Simulation summary

## KNbO2S in P4mm, +4.5% biaxial strain in the (001) plane, other dimensions held
GW (G0W0 from PBE) results
calculated smallest direct gap: 3.259 eV

## ZrRuGe2Si2 in C2
GGA-PBEsol results
lattice constant a: 4.821 Å
lattice constant b: 8.370 Å
lattice constant c: 5.082 Å
density: 7.226 g/cm³
mean distance to the nearest neighbour: 2.630 Å
β of the conventional cell: 118.1 °

## ScSn3Ge4 in Pm-3m
MACE-MPA-0 (machine-learned potential) results
remark: without LO-TO splitting
top optical phonon: 175 cm-1

## TaMoS3Se in P3m1, -1% uniaxial strain along [1-100]
rev-vdW-DF2 results
calculated band gap: 0.00 eV

## Pt3NiGe2Si2 in Pm
GGA-PBE results
density of states within about 0.2 eV of the Fermi level: 0.282 states/eV per atom

## Ta2NbP3 in P-6
WC results
density of states within about 0.2 eV of the Fermi level: 0.401 states/eV per atom

## Ag2Li2Cl3Br in Pmm2
GGA-PBE results
energy of formation: -1.09 eV/atom

## cubic perovskite potassium metaniobate
revPBE results
energy relative to the Amm2 structure: 17.77 meV/atom

## LuAgSn in P-62m
GGA-PBEsol results
volume: 21.8 Å³/atom

## HfSeTe in P3m1
rev-vdW-DF2 results
density of states within about 0.2 eV of the Fermi level: 0.124 states/eV per atom
shear modulus (Hill average): 22.15 GPa
Young's modulus (Hill average): 54.27 GPa
elastic constant C11: 98.31 GPa
elastic constant C12: 21.05 GPa
elastic constant C13: 11.49 GPa

## Zr3TiN4 in Pmmm, +1.6% biaxial strain in the (010) plane
PET-OMAD-S (machine-learned potential) results
volume: 11.5 Å³/atom

## WMoO6 in Pmm2
GW (G0W0 from PBE) results
calculated band gap: 0.87 eV

## TiSiS4 in P-4m2
HSEsol results
calculated band gap: 1.51 eV

## GeSi4C5 in I-4, on the lattice of SnSi4C5
HSE06@PBE results
calculated band gap: 2.39 eV

## Ga3Sb2As in P3m1, +1.5% biaxial strain in the (0001) plane, other dimensions held
GGA-PBEsol results
density of states within about 0.2 eV of the Fermi level: 0.038 states/eV per atom
energy relative to the unstrained cell: 4.751 meV/atom
mean in-plane stress, positive in tension: 1.954 GPa

## K2SnBr6 (potassium hexabromostannate(IV)) in P4/mnc
GGA-PBE results
energy of formation: -1.28 eV/atom
experiment: K2SnBr6 (phase not stated): formation enthalpy = -1.4026 eV/atom (298 K)

## TaCrN2 in Imm2
MACE-MPA-0 (machine-learned potential) results
volume: 9.7 Å³/atom

## Mo2S3Se, sheet, -2.4% biaxial strain in its plane
GGA-PBEsol results
remark: doubtful
ionization energy: 5.87 eV

## Y3AlN4 in R-3m
GGA-PBE results
lowest optical phonon at the zone centre (negative if imaginary): 97.17 cm⁻¹

## Rh3Cu3Al2 in R-3m, at 8 GPa
GGA-PBEsol results
density of states within about 0.2 eV of the Fermi level: 0.706 states/eV per atom

## NaLiTaNbO6 in R3
GGA-PBEsol results
mean electron mass: 1.04 m_e

## ZnCdGaSc3O8 in R3m
GGA-PBEsol results
volume: 12.0 Å³/atom

## Pd2Ni2SiGe3 in Pm, +2.4% biaxial strain in the (001) plane
GGA-PBEsol results
volume: 14.6 Å³/atom

## Pb2SSe in R-3m, +1% biaxial strain in the (11-20) plane
HSE06 results
calculated band gap: 0.88 eV
experiment: unstrained PbS0.5Se0.5 (alloy, Fm-3m): band gap = 0.33 eV (300 K)